Calculated properties

compound, space group, case, experimental value, method, remark, cell volume per atom [A^3/atom]
hexagonal V7Sr3B2, P6_3/mmc, -, -, PBE, -, 18.5
tetragonal WSnLi2O6, P4/m, -, -, PBEsol, -, 11.2
orthorhombic BiAgPCl, Pmn2_1, +1.5% [100] uniaxial strain, -, r2SCAN+rVV10, -, 23.6
orthorhombic W3NbSi4, Pmm2, -, -, PET-OMAD-S (machine-learned potential), -, 14.9
W3SnS5Se3, P3m1, -1.5% uniaxial strain along [11-20], -, PBE+D3(BJ), -, 19.2
monoclinic Sc2OSeTe, Cm, -, -, PBEsol, "doubtful: the cells may differ in a second way, such as a distortion that only some of them made, so their differences needn't come from the stated change", 19.8
Hg2Cd2S3Se, P3m1, -0.5% biaxial strain in the (11-20) plane, -, SevenNet-0 (machine-learned potential), -, 27.4
rhombohedral Ti2NiMgO6, R3, -1% isotropic strain within the (0001) plane, -, SevenNet-l3i5+D3(BJ) (machine-learned potential), -, 10.1
hexagonal ZnTe, P6_3mc, -, ZnTe (F-43m): volume = 28.22 Å³/atom (diffraction), PBEsol, -, 27.9
hexagonal WN2, P-6m2, -1% [1-100] uniaxial strain, unstrained WN2 (R-3m): volume = 13.18 Å³/atom (diffraction), SevenNet-0 (machine-learned potential), -, 9.7
tetragonal Ga6InAlAs8, I-42m, -1% [100] uniaxial strain, -, LDA, -, 22.7
trigonal AlGaN2, P3m1, -2% isotropic strain within the (0001) plane, -, PET-OMAD-S+D3(BJ) (machine-learned potential), -, 10.4